DFT results

crystal; space group; case; theory; calculated minimum direct band gap [eV]; experiment
Cu₂GaAlTe₄; I4̄; -0.5% (001) biaxial strain; PBE; 0.603; Cu2GaAlTe4 (alloy, I-42d): band gap = 1.65 eV (film, optical absorption)
Ag₂SeBr₆; Fm3̄m; -; PBE; 0.939; -